DFT results

GGA-PBE gives matlockite-type BaFBr a one-third of the trace of the high-frequency dielectric tensor of 3.204, a static refractive index n(0) averaged over directions of 1.790 and a linear birefringence (e-ray index minus o-ray index) of -0.025. In experiments on it, the refractive index is 1.724 (powder, at 589 nm, along c, grain immersion in white light).

GGA-PBE predicts that Nb2PSbS2 (Cm) (remark: doubtful: the average over energy may be far from the value at the Fermi level itself, and can even change the other way) has an electronic DOS in a window of about ±0.4 eV centered on the Fermi energy of 0.409 states/eV per atom.